Computed values

PbTi2SiO8 (P3m1, #156) by DFT-PBEsol → average electron effective mass 0.77 m_0
Heusler VMn2Al (Fm-3m) by DFT-PBEsol (remark: doubtful) → magnetization M 0.49 μ_B/atom [observed: saturation moment per atom = 0.4575 μB (polycrystal, 5 K, SQUID VSM magnetisation)]
K2CoNiF6 (P4/mmm, #123), -0.5% biaxial strain in the (001) plane by DFT-PBEsol (remark: doubtful: the run may have ended in a false, metastable or unconverged electronic or spin state) → a-axis length 3.974 Å, length of lattice vector c 8.112 Å, ρ_calc 4.017 g/cm^3, average nearest-neighbor distance 2.156 Å, shortest Co nearest-neighbour distance 1.987 Å, maximum first-shell Co–neighbour separation r_max 2.041 Å
MnFe5Sn2Ge2 (Cm, #8), +1% uniaxial strain along [100] by DFT-PBE → DOS near E_F (about ±0.2 eV) 0.523 states/eV per atom, spin polarization P close to the Fermi level -4.08 %, maximum local spin moment 2.167 μB, energy difference ΔE with respect to the unstrained lattice 0.978 meV atom⁻¹, σ (uniaxial, tension positive) 1.967 GPa